With GFN1-xTB (tight binding), we obtain for willemite-II Si3N4 (+2% uniaxial strain along [001]) a mean atomic volume of 10 Å³ per atom. Experimentally, unstrained Si3N4 (P63/m) has a volume of 10.39 Å³/atom (150 K, diffraction).

With MACE-MPA-0 (machine-learned potential), we obtain for Pd4VSi in Pmmn (remark: not the ground state) a mean atomic volume of 15 Å³ per atom.

Calculations on tetragonal BaO2 with PET-OMat-S (machine-learned potential) yield a mean atomic volume of 17 Å³ per atom. Experiment gives BaO2 (I4/mmm) a volume of 16.52 Å³/atom (diffraction).

Calculations on V8CN in P4/mmm (at 6 GPa) with DFT-PBE yield a mean atomic volume of 12 Å³ per atom.

With MACE-MPA-0 (machine-learned potential), we obtain for B20 CoSi a mean atomic volume of 11 Å³ per atom.

With PET-OMat-S+D3(BJ) (machine-learned potential), we obtain for InGaSe2 in R3m a mean atomic volume of 27 Å³ per atom.

With MACE-MPA-0 (machine-learned potential), we obtain for InAlO3 in R3m a mean atomic volume of 11 Å³ per atom.

With DFT-PBEsol, we obtain for LiScO2 in P41212 a mean atomic volume of 13 Å³ per atom.

With EAM (force field), we obtain for NiCu in P-6m2 a mean atomic volume of 11 Å³ per atom.

With GFN1-xTB (tight binding), we obtain for GaAs in P63/mmc a mean atomic volume of 20 Å³ per atom. Measurements on GaAs (F-43m) find a volume of 22.59 Å³/atom (diffraction).

Calculations on CdSnSTe in R3m with DFT-r2SCAN yield a mean atomic volume of 26 Å³ per atom.

With GFN1-xTB (tight binding), we obtain for SiSn in Pm-3m a mean atomic volume of 17 Å³ per atom.